Calculated properties

[hybrid DFT (HSE06)] Sn2OFBr (C2/m), Bi substituting for Sn, 1 in 12: calculated largest eigenvalue gap in the neighborhood of the Fermi level = 1.962 eV, calculated energy separation between the highest filled and lowest empty states = 0.000 eV
[MS0] NaICl2 (P63/mmc), (11-20) surface, 10.9 Å film: electron affinity χ = 4.01 eV
[r²SCAN+D3(BJ)] copper(I) dicyanamide (Cmcm): lattice parameter along the a axis = 3.370 Å, length of lattice vector b = 5.788 Å, unit-cell edge length c = 15.59 Å; vs measured: a = 3.563, b = 6.111, c = 15.259 Å (293 K, powder X-ray diffraction, on the paper's own axes)
[PBEsol+D3(BJ)] Ba4Si3GeN8 (P-4) (remark: doubtful: it includes the strain energy of another functional's geometry): mixing enthalpy with respect to I-42d BaSiN₂ and I-42d BaGeN₂ = 11.47 meV/atom